DFT results

At the PBE level, the (111) surface of Co3As [Pm-3m] (no spin) shows a surface energy γ of 1.72 J/m².
At the the study of doping limits (r2SCAN+rVV10, against HSE06's band edges) level, Sc3Te4I [Cm] shows a p-type doping limit above the VBM of 0.46 eV and a depth of the n-type pinning level below the bottom of the conduction band of -0.12 eV.
According to DD-r2SCANH with spin-orbit coupling, CsMgCl3 (cesium magnesium trichloride) [P63/mmc] has a theoretical band gap Eg of 8.87 eV. Measurements on CsMgCl3 (P63/mmc) find a band gap of 8.5 eV.
According to HSE06, Mg2P2Se6 [R-3] has a theoretical band gap Eg of 3.01 eV.